{"formula": "AlGa3P2As2", "sg": "#2", "xc": "DFT (r2SCAN)", "mean atomic volume [A^3/atom]": 21.9}
{"formula": "MgAgPdZn", "sg": "Pmmm", "xc": "PET-OMat-S (machine-learned potential)", "mean atomic volume [A^3/atom]": 16.1}
{"formula": "Ca2SCl2", "sg": "#166", "xc": "PBEsol+D3(BJ)", "hole eff. mass (directional harmonic avg.) [m0]": 0.979}
{"formula": "Cd2Ge2PBi3", "sg": "#5", "xc": "DFT (PBEsol)", "mean atomic volume [A^3/atom]": 30.6}
{"formula": "intermetallic Ag7In3", "sg": "#12", "case": "(100) face, slab thickness = 7.3 Å", "xc": "BEEF-vdW", "work function [eV]": 4.43}
{"formula": "Pt3S2Se2Te2", "sg": "P3m1", "case": "neutral S vacancy (site 1 of 2), 36-atom cell", "xc": "r2SCAN+D3(BJ)", "N(E) within ~0.4 eV of EF [states/eV per atom]": 0.320}
{"formula": "PtTe2 (platinum ditelluride)", "case": "Sn(Pt) defect in a sheet, 1 out of 12", "xc": "hybrid DFT (HSE06)", "calculated largest gap near EF [eV]": 1.087, "calculated E_gap (HOMO-LUMO) [eV]": 1.087}
{"formula": "rubidium lithium lead oxide (Rb2Li2PbO4)", "sg": "#12", "case": "(010) face, slab thickness = 3.4 Å", "xc": "DFT (LDA)", "electron affinity χ [eV]": 2.47}
{"formula": "MgCd6Se3Te4", "sg": "R3m", "case": "neutral Te vacancy (site 2 of 4), 42-atom cell, from the pure elements", "xc": "hybrid DFT (HSE06)", "defect formation enthalpy ΔHf [eV]": 2.84}
{"formula": "intermetallic Ni2In3", "sg": "#164", "case": "Mn(In) defect (11-fold site), 1 out of 18", "xc": "GAM", "remark": "doubtful: the average over energy may be far from the value at the Fermi level itself, and can even change the other way", "N(E) within ~0.4 eV of EF [states/eV per atom]": 0.378}
{"formula": "GaAl5As3Sb3", "sg": "#8", "case": "neutral V(Sb) defect (site 3 of 3), simulation box of 24 atoms", "xc": "hybrid DFT (HSE06)", "remark": "doubtful", "total spin moment per cell [μ_B]": 0.500, "largest atomic spin magnetic moment [μ_B]": 0.060}
{"formula": "intermetallic HfPd2Cu", "sg": "#139", "case": "(100) face, slab thickness = 3.9 Å", "xc": "DFT (r2SCAN)", "surface formation energy [J/m^2]": 2.07}
{"formula": "Ra2PdO3", "sg": "Immm", "case": "(010) surface, 8.2 Å film", "xc": "DFT (LDA)", "remark": "doubtful: it includes the strain energy of another functional's geometry", "surface formation energy [J/m^2]": 0.99}
{"formula": "Ba2ThS6", "sg": "P42/nmc", "case": "(100) surface, 5.5 Å film", "xc": "DFT (PBEsol)", "electron affinity χ [eV]": 2.93}
{"formula": "cesium manganese iodide (Cs2MnI6)", "sg": "#225", "xc": "DFT (PBEsol)", "Poisson's ratio (Voigt–Reuss–Hill average)": 0.358, "polycrystalline longitudinal sound velocity [km s⁻¹]": 1.828, "isotropic aggregate VS [km s⁻¹]": 0.861, "θD^el [K]": 85.02}
{"formula": "intermetallic Mn2Fe2PdNi3", "sg": "#123", "xc": "DFT (PBEsol)", "isotropic aggregate VS [km s⁻¹]": 3.005, "θD^el [K]": 438.3}
{"formula": "SiP (silicon phosphide)", "sg": "#58", "xc": "r2SCAN0", "calculated VBM–CBM gap [eV]": 2.11, "experiment": "SiP (Cmc21): band gap 1.71 eV"}
{"formula": "intermetallic VMo", "sg": "#227", "case": "neutral v(V) defect, simulation box of 32 atoms", "xc": "vdW-DF3-opt2", "N(E) within ~0.4 eV of EF [states/eV per atom]": 0.943}
{"formula": "Ti2Fe3Pt4", "sg": "C2/m", "xc": "hybrid DFT (HSE06)", "remark": "doubtful: it includes the strain energy of another functional's geometry", "ΔHf [eV per atom]": -0.72}
{"formula": "hafnium niobium tungsten carbide (HfNb3WC5)", "sg": "#160", "case": "Ti(Hf) defect, 1 out of 4", "xc": "DFT (PBEsol)", "remark": "doubtful: the cells may differ in a second way, such as a distortion that only some of them made, so their differences needn't come from the stated change", "substitution energy [eV]": 0.18}
{"formula": "intermetallic MgLaRu", "sg": "#189", "case": "(10-10) face, slab thickness = 12.5 Å", "xc": "hybrid DFT (HSE06)", "work function [eV]": 2.77}
{"formula": "scandium zinc telluride (Sc6ZnTe2)", "sg": "#189", "case": "Ti(Sc) defect (12-fold site), 1 out of 18", "xc": "r2SCAN+SOC", "remark": "doubtful: it includes the strain energy of another functional's geometry", "substitution energy [eV]": 0.38}
{"formula": "Ni10As2TeSe3", "sg": "#38", "xc": "r2SCAN+D3(BJ)", "density ρ [g/cm3]": 7.787, "⟨dNN⟩ [Å]": 2.364, "lattice parameter a [Å]": 5.145, "unit cell dimension b [Å]": 5.149, "cell length c [Å]": 17.73, "mean interatomic distance between tellurium and its 4 nearest neighbouring atoms [Å]": 2.476}
{"formula": "orthorhombic beryllium silicon nitride", "sg": "#33", "case": "Ga(Be) defect, 1 out of 8", "xc": "DFT (PBEsol)", "total spin moment per cell [μ_B]": 1, "largest atomic spin magnetic moment [μ_B]": 0.069}